DFT results

DFT (r2SCAN) run on KNO2 (Imm2, orthorhombic) finished: atomic volume = 18.4 Å3/atom [experiment: KNO2 (Cm): volume 18.41 Å³/atom (diffraction)]
r2SCAN+rVV10 run on Cu2MnHfS4 (Pm, monoclinic) finished: atomic volume = 18.0 Å3/atom
DFT (r2SCAN) run on Zn2Pt3O8 (C2/m) finished: density = 9.34 g/cm³, energy above the convex hull of competing phases = 56 meV atom⁻¹, cohesive energy per atom = 4.18 eV atom⁻¹
DFT (r2SCAN) run on Sc2CO (R-3m, rhombohedral) finished: magnetic moment per atom = 0.00 μ_B/atom
DFT (r2SCAN) run on TeSe2 (C2, monoclinic) finished: electron density-of-states effective mass = 0.38 m_e, electron effective mass in the lightest direction = 0.14 m_e, effective electron mass m_n* in the direction of largest mass = 0.38 m_e, energy separation to the next conduction band at the CBM = 1.63 eV, density of states effective mass of holes m_dh = 3.08 m_e, smallest principal effective mass of holes = 0.22 m_e
DFT (r2SCAN) run on Sc3ZnO (Pm-3m, cubic) finished: atomic volume = 16.4 Å3/atom
r2SCAN+rVV10 run on Y2RuRhI (P63mc, hexagonal) finished: magnetic moment per atom = 0.00 μ_B/atom
DFT (r2SCAN) run on PtBe4Al (F-43m) finished: atomic volume = 9.9 Å3/atom
DFT (r2SCAN) run on CuSc3SiS7 (P63, hexagonal) finished: ε_inf = 8.56, frequency of the softest optical mode at the Brillouin-zone center = 50 1/cm, wavenumber of the highest vibrational mode at the Brillouin zone center with TO–LO splitting = 548 1/cm, average polar-mode frequency ⟨ω⟩ = 138 1/cm
DFT (r2SCAN) run on NaSrHfSbO6 (F-43m, cubic) finished: magnetic moment per atom = 0.00 μ_B/atom
PBEsol, from the optical spectrum run on PdTe2 (Pa-3, cubic), wavelength: 250, thickness: 10 finished: Drude plasma frequency = 2.89 eV [experiment: PdTe2 (P-3m1): plasma energy 4.5 eV (in the basal plane, 10 K, infrared reflectivity)]
PBEsol, quasi-harmonic to first order run on monoclinic RuP4 finished: PBEsol coefficient of linear thermal expansion (CLTE) at 300 K, averaged over the three axes = 5.3 ×10⁻⁶ K⁻¹, linear thermal expansivity α averaged from 300 K to 1000 K using the PBEsol functional = 6.2 ×10⁻⁶ K⁻¹, Grüneisen γ (PBEsol, 300 K) = 1.16
DFT (r2SCAN) run on LiSn (Pm-3m, cubic) finished: integrated solar absorptance A_sol of an optically flat surface = 9 %, plasmonic quality factor −ε_1/ε_2 at 800 nm = 4.45, optical reflectivity at a wavelength of 800 nm = 94 %, light transmittance τ_v of a layer of thickness 10 nm under daylight illumination = 35 %, polarization-dependent reflectance difference (800 nm) = 0 points, ratio of the second-largest to the largest principal plasma energy = 1
linear response in r2SCAN run on Y2SiS (I41/amd, tetragonal) finished: electron-phonon mass enhancement parameter λ = 0.12
DFT (r2SCAN) run on KFeSeS (C2/m, monoclinic) finished: electron band mass = 6.00 m_e
DFT (r2SCAN) run on LiZnSi (P-6m2, hexagonal) finished: formation energy = -0.12 eV atom⁻¹
a calculation of effective masses (r2SCAN on HSE06+D3's structure, without spin-orbit coupling) run on ZrSnS4 (P2/m, monoclinic) finished: mean hole effective mass m_h* = 0.68 m_e, electron density-of-states effective mass = 0.50 m_e, electron effective mass in the lightest direction = 0.24 m_e, effective electron mass m_n* in the direction of largest mass = 1.13 m_e, energy separation to the next conduction band at the CBM = 1.95 eV, density of states effective mass of holes m_dh = 1.50 m_e
r2SCAN+rVV10 run on Cs2AgP3O9 (R3, rhombohedral) finished: magnetic moment per atom = 0.00 μ_B/atom
DFT (r2SCAN) run on CdIn2SiP4 (I-42m, tetragonal) finished: ε_inf = 9.62, frequency of the softest optical mode at the Brillouin-zone center = 68 1/cm, wavenumber of the highest vibrational mode at the Brillouin zone center with TO–LO splitting = 473 1/cm
r2SCAN+rVV10 run on LiBiCl4 (P21/c, monoclinic) finished: formation energy = -1.49 eV atom⁻¹
r2SCAN+rVV10 run on CaAuSCl (Cmme, orthorhombic) finished: formation energy = -1.56 eV atom⁻¹
PBEsol with the coupling to phonons run on Mg3Ga2Al4 (P-62m, hexagonal) finished: linear specific heat coefficient = 9.05 mJ/(mol K²)
DD-r2SCANH with spin-orbit coupling run on HgSO4 (Pmn21, orthorhombic) finished: DD-r2SCANH minimum direct gap minus fundamental gap = 0.60 eV
Boltzmann equation in PET-MAD, on a structure that the potential relaxed and DFT didn't run on ZnCrO4 (Cmcm, orthorhombic), temperature: 300 finished: ratio of coherences' conductivity κ_C to total lattice thermal conductivity at 300 K (Boltzmann equation, machine-learned force field) = 8 %, relative contribution of four-phonon processes to the scattering of heat-carrying modes at 300 K, from the Boltzmann transport equation with a machine-learned potential = 8 %, Λ at κ_cum/κ_L = 0.5 (MLP-based phonon BTE, 300 K) = 15.4 nm